DFT (PBEsol) run on Ta3Nb2Si3C2 (space group Imm2) finished: mass per unit volume = 9.710 g/cm^3, average nearest-neighbor distance = 2.328 angstrom, lattice parameter a = 3.138 angstrom, lattice parameter b = 4.849 angstrom, cell length c = 18.81 angstrom, average bond length from C to its 6 closest atoms = 2.273 angstrom
DFT (PBE) run on AlTaO4 (space group C2/m) finished: calculated lowest direct band-gap energy E_dir = 4.504 eV
DFT (PBE) run on alpha-Si3N4 (space group P31c), Ge substituting for N (site 2 of 4), 1 in 16 finished: calculated widest gap in the density of states around E_F = 1.496 eV, calculated occupied-unoccupied gap = 0.000 eV [experiment: undoped Si3N4 (P31c): optical gap 5.6 eV (powder, diffuse reflectance edge)]
DFT-LDA run on WC-type MoN (space group P-6m2), (11-20) surface plane, 5.7 Å thick finished: electronic DOS in a window of about ±0.2 eV centered on the Fermi energy = 0.485 states/eV per atom
DFT (PBE) run on Ca3CdC4O12 (space group P-1) finished: electron effective mass = 1.12 m_0
DFT (PBE) run on PtNiGeSi (space group Pmc21) (remark: doubtful: it includes the strain energy of another functional's geometry) finished: heat of formation = -0.48 eV per atom
DFT (PBEsol) run on La-Au compound LaAu, film with its surfaces parallel to the (110) planes, thickness of about 10 Å, with substitution of the outermost La by Sc finished: average nearest-neighbor distance = 2.860 angstrom, z_max − z_min of the atomic positions = 7.287 angstrom, distance from a substituted site to the nearest host atom in the film = 2.723 angstrom
DFT-LDA run on MoNbTe4 (molybdenum niobium telluride) (space group P-6m2) finished: electronic DOS in a window of about ±0.4 eV centered on the Fermi energy = 0.459 states/eV per atom
r2SCAN meta-GGA run on AlBN2, film with its surfaces parallel to the (010) planes, film thickness ~10 Å, plane indexed on the ordered lattice, In replacing the outermost Al atoms finished: electronic DOS in a window of about ±0.2 eV centered on the Fermi energy = 0.214 states/eV per atom
DFT-LDA run on ordered Sn0.5Ge0.5Se (space group Pmc2_1), atomically thin sheet, 2L (remark: doubtful) finished: VBM depth below vacuum = 5.05 eV
DFT (PBEsol) run on BVS4 (space group I-4), (100) surface plane, 10.1 Å thick finished: VBM depth below vacuum = 5.25 eV
revPBE run on rock-salt ScN, (001) surface plane, 4.5 Å thick finished: VBM depth below vacuum = 3.21 eV
optB88-vdW run on ordered Cd0.5Zn0.5Se0.5Te0.5 (space group R3m) finished: calculated lowest direct band-gap energy E_dir = 0.535 eV
DFT (PBEsol) run on NbReSi (niobium rhenium silicide) (space group P31m) finished: electronic DOS in a window of about ±0.4 eV centered on the Fermi energy = 0.567 states/eV per atom
DFT (PBEsol) run on TiNbO4 (space group I-4m2) finished: lattice parameter a = 3.902 angstrom, cell length c = 9.565 angstrom, mass per unit volume = 4.671 g/cm^3, average nearest-neighbor distance = 1.987 angstrom, shortest interatomic distance = 1.987 angstrom
revPBE+D3(BJ) run on ordered In0.5Ga0.5Se (space group P-3m1), atomically thin sheet, 2L finished: electron affinity (EA) = 3.99 eV